Simulation summary

Formula & Space group & System & Method & Remark & Result & measured \\
\hline
N3 Sc1 W1 & P21/m, monoclinic & - & r2SCAN meta-GGA & - & cell volume per atom 13.6 A^3/atom & - \\
Cl6 Nb1 V1 & I4/mmm, tetragonal & - & HSE06 hybrid DFT & not the ground state & net spin moment 0.00 μ_B/atom & - \\
As1 Hf2 Nb1 & P4/mmm, tetragonal & - & r2SCAN meta-GGA & - & lowest ω_opt(Γ) (< 0 if imaginary) 86.05 cm^-1 & - \\
silver aluminium selenide & P63/mmc, hexagonal & - & GGA-PBEsol & without LO-TO splitting & maximum zone-center phonon frequency (no LO-TO splitting) 388 cm^-1 & - \\
Cu1 Pt8 & I4/mmm, tetragonal & - & GGA-PBEsol & - & near-Fermi-level density of states (DOS, window half-width ≈ 0.2 eV) 1.288 states/eV per atom; G_Hill 85.67 GPa; Young's modulus (Voigt–Reuss–Hill average) 232.9 GPa; elastic tensor component C11 401.9 GPa; elastic tensor component C12 192.2 GPa; elastic tensor component C13 235.7 GPa & - \\
Au1 H5 Rb2 & I4mm, tetragonal & keeping the Cs2AuH5 lattice & PBEsol+SOC & - & calculated smallest valence-to-conduction band gap at the same k-point 1.809 eV & - \\
ZrSi & Pm-3m & - & GGA-PBEsol & - & cell volume per atom 17.7 A^3/atom & ZrSi (Cmcm): volume = 17.49 Å³/atom (diffraction) \\
Al3 Au4 & I4/mmm, tetragonal & +5.4% shear, axes [110] and [001] & r²SCAN+D4 & - & calculated energy gap 0.00 eV & - \\
B7 P1 Sb6 & I-4m2, tetragonal & - & OFR2 & doubtful: the gap is so narrow that the bands may be crossed or inverted & calculated smallest valence-to-conduction band gap at the same k-point 0.112 eV & - \\
BaSrScAsO6 & F-43m & - & HSE06 hybrid DFT & - & calculated energy gap 5.00 eV & - \\
Bi1 Mg1 Rb1 & P4/nmm, tetragonal & - & GGA-PBEsol & - & elastic tensor component C13 11.53 GPa; elastic tensor component C33 28.07 GPa; elastic tensor component C44 9.22 GPa; isotropic Poisson ratio (VRH) 0.237; longitudinal sound velocity v_l (polycrystalline) 2.708 km s⁻¹; aggregate shear-wave velocity V_S 1.589 km s⁻¹ & - \\
phi-AgIn2 & - & -3% isotropic strain within the (110) plane & HISS & - & cell volume per atom 21.9 A^3/atom & unstrained AgIn2 (I4/mcm): volume = 22.17 Å³/atom (diffraction) \\
Ga2Te5 & C2/m & - & SevenNet-0+D3(BJ) (machine-learned potential) & - & G_Hill 9.37 GPa; Young's modulus (Voigt–Reuss–Hill average) 24.78 GPa; isotropic Poisson ratio (VRH) 0.322 & - \\
Ag1 Ca2 F6 Li1 & R3, rhombohedral & - & GGA-PBEsol & - & cell volume per atom 14.0 A^3/atom & - \\
Ag5 Au2 Na1 & Cmmm, orthorhombic & - & r2SCAN meta-GGA & - & aggregate shear-wave velocity V_S 1.571 km s⁻¹; θ_D from the mean sound velocity 202.3 K & - \\
Hg1 Rb1 Te1 Tl1 & F-43m, cubic & - & TASK & - & reciprocal of the direction-averaged inverse hole effective mass 1.513 m0; median energy of optical transitions 3.812 eV & - \\